DFT results

At the DFT (r2SCAN) level, Hf4Pd2AgAu5 in I4mm, no. 107 shows an electronic density of states near the Fermi level (within about 0.4 eV) of 0.287 states/eV per atom and a Hf2PdAu3–Hf2PdAg3 mixing energy (P4mm endmembers as reference) of -8.481 meV/atom.
At the DFT (r2SCAN) level, PtCu6 in I4/mmm, no. 139 shows a cell volume per atom of 12.1 Å^3/atom.
According to DFT (r2SCAN), a neutral niobium vacancy (V_{Nb}) in Ti2NbGe2 in P4/mbm, no. 127 (40-atom supercell) has an electronic density of states near the Fermi level (within about 0.4 eV) of 0.564 states/eV per atom.
According to hybrid DFT (HSE06), InAlPSb in Cc, no. 9 has a calculated band gap of 1.70 eV.
At the DFT-LDA level, Rb2TiBr4I2 in C2/m, no. 12 shows a cell volume per atom of 31.8 Å^3/atom.
At the rMGGAC level, fluorite-type AuAl2 shows an electronic density of states near the Fermi level (within about 0.4 eV) of 0.287 states/eV per atom.
At the DFT (PBEsol) level, Pb substituting for Mo in La2MoO6 in I41/acd (1 in 4) shows a calculated widest DOS gap near the Fermi level EF of 2.064 eV and a calculated highest occupied to lowest unoccupied eigenvalue gap of 0.000 eV. As measured, La2MoO6 (I41/acd) has an optical gap of 3.65 eV (at an unstated temperature, by reflection spectroscopy, on a powder).
At the DFT-LDA level, WAlO4 in Cmmm shows an electronic density of states near the Fermi level (within about 0.4 eV) of 0.195 states/eV per atom.
At the DFT (r2SCAN) level, Ni3AgAl4 in R3m shows a net magnetic moment μ of 0.22 μB/atom.
According to DFT (PBEsol), Cd2ZnS2Se in Cm, no. 8 has a calculated widest DOS gap near the Fermi level EF of 0.818 eV and a calculated highest occupied to lowest unoccupied eigenvalue gap of 0.818 eV.
According to DFT (r2SCAN), BaCu4As2 in R-3m, no. 166 has a lattice parameter along the a axis of 4.188 Å and a lattice parameter c of 24.71 Å. Experiment gives it a = 4.234, c = 24.475 Å (diffraction).
At the HSE12 level, Al2BP2As in I-4m2, no. 119 shows a calculated widest DOS gap near the Fermi level EF of 1.675 eV and a calculated highest occupied to lowest unoccupied eigenvalue gap of 1.675 eV.
At the hybrid DFT (HSE06) level, a tin dopant on a magnesium site (Sn_{Mg}) in Ba2MgGa7 in P-4m2, no. 115 (1 in every 4 substituted) shows an electronic density of states near the Fermi level (within about 0.4 eV) of 0.233 states/eV per atom.
At the hybrid DFT (HSE06) level, Cu2AlBS4 in I-4, no. 82 shows a lattice parameter along the a axis of 5.167 Å, a lattice parameter c of 9.806 Å, a mass density of 3.719 g cm⁻³, an average nearest-neighbor distance ⟨dNN⟩ of 2.074 Å and a shortest interatomic distance of 1.939 Å.
At the hybrid DFT (HSE06) level, a chlorine dopant on a carbon site (Cl_{C}) in Hf4TiC2N3 in Immm, no. 71 (1 in every 6 substituted) shows an electronic density of states near the Fermi level (within about 0.4 eV) of 0.270 states/eV per atom.
At the DFT-LDA level, InGaS3 in P61, no. 169 (remark: doubtful: it includes the strain energy of another functional's geometry) shows a ΔHf of -0.71 eV/atom.
At the r²SCAN+rVV10 level, CaHOF in Pmn21 shows a calculated minimum vertical band gap of 5.704 eV.
At the TASK level, Ni substituting for C in C in Fd-3m (1 in 54) (remark: doubtful) shows a calculated widest DOS gap near the Fermi level EF of 0.950 eV. In the lab, undoped C (diamond, Fd-3m) shows a band gap of 5.6 eV.
At the DFT (r2SCAN) level, Ti2IrRhCo2Al2 in P-4m2, no. 115 shows an electronic density of states near the Fermi level (within about 0.4 eV) of 0.306 states/eV per atom, a spin polarization ratio near the Fermi energy of 95.77 % and a largest local spin magnetic moment μ_spin of 1.284 μB.
According to optPBE-vdW, a freestanding sheet of TaSnSSe3 in Pm, no. 6 (thickness 1 layer) has a ΔHf of -0.55 eV/atom.
At the DFT (PBEsol) level, In4Fe3RuGa4 in Imm2, no. 44 shows a ΔHf of 0.12 eV/atom.
At the DFT (PBEsol) level, the (001) surface of NiPt in I41/amd (3.8 Å film) shows an E_surf of 2.39 J/m².
At the DFT (r2SCAN) level, a gallium dopant on a germanium site (Ga_{Ge}) (3-fold site) in GeC in P-6m2, no. 187 (1 in every 16 substituted) shows a lattice parameter along the a axis of 3.217 Å, a lattice parameter c of 10.84 Å, a mean distance between the dopant and its 3 nearest neighbours of 1.999 Å and a relative change in volume per atom of 0.111 %.
According to r²SCAN+SOC, the (100) YScTe surface in P4/nmm, no. 129 (6.3 Å thick) has a work function Φ of 3.36 eV.
According to SevenNet-0 (machine-learned potential), the (110) TaO2 surface in I41/a, no. 88 (3.4 Å thick) has an E_surf of 1.09 J/m².
At the vdW-DF2 level, P substituting for Se in HfSnS3Se in P-1 (1 in 4) (remark: doubtful: it includes the strain energy of another functional's geometry) shows a substitution energy of 1.94 eV.
At the hybrid DFT (HSE06) level, the (010) Ta2SnO6 surface in C2/m, no. 12 (3.8 Å thick) shows an ionization potential (IP) of 6.31 eV.
According to DFT (PBEsol), a neutral palladium vacancy (V_{Pd}) (site 3 of 5) in Pd12AuIn3 in P4/mmm, no. 123 (32-atom supercell) has an electronic density of states near the Fermi level (within about 0.4 eV) of 0.800 states/eV per atom.
At the DFT (r2SCAN) level, the (11-20) surface of NiAuAgIn2 in P3m1 (8.8 Å film) (remark: doubtful) shows an electronic density of states near the Fermi level (within about 0.2 eV) of 0.493 states/eV per atom.
At the MACE-MPA-0+D3(BJ) (machine-learned potential) level, a gallium dopant on a cadmium site (Ga_{Cd}) (next to 4 Se) in Cd3Se2Te in P31m, no. 157 (1 in every 18 substituted) shows a substitution energy of 0.56 eV.
According to mBEEF, Ag5Au3 in Pmm2, no. 25 has an electronic density of states near the Fermi level (within about 0.4 eV) of 0.277 states/eV per atom.
At the DFT (r2SCAN) level, the (100) surface of MgLaPt in P4/nmm (4.2 Å film) shows an E_surf of 0.75 J/m².